First-principles data

* anticotunnite Mg₂Ge: LDA calculated band gap 0.00 eV; vs experiment: Mg2Ge (Fm-3m): band gap 0.55 eV (polycrystal, thermal gap, extrapolated to 0 K)
* Cs4Sn3PbSb4 (P3m1): r²SCAN electron effective mass 1.06 electron masses
* Ga₂Al₃PBi₄ (R3m): r²SCAN formation energy -0.07 eV per atom
* TaCr₂ (Fd3̄m): SevenNet-l3i5 (machine-learned potential) volume 13.9 Å³ per atom; vs experiment: TaCr2 (P63/mmc): volume 14.11 Å³/atom (diffraction)
* Sr2CrWO6 (I4/m): MACE-MPA-0 (machine-learned potential) (remark: without LO-TO splitting) highest zone-center phonon 766 cm⁻¹
* Sn3Si4C3 (Cm): HSE06 formation energy 0.41 eV per atom
* GaAlIn₂PAs₃ (Pmm2): PET-OMAD-S (machine-learned potential) volume 24.7 Å³ per atom
* CaC2N2Se2 (C2/c), +2.4% uniaxial strain along [010]: r²SCAN+D3(BJ) calculated band gap 3.32 eV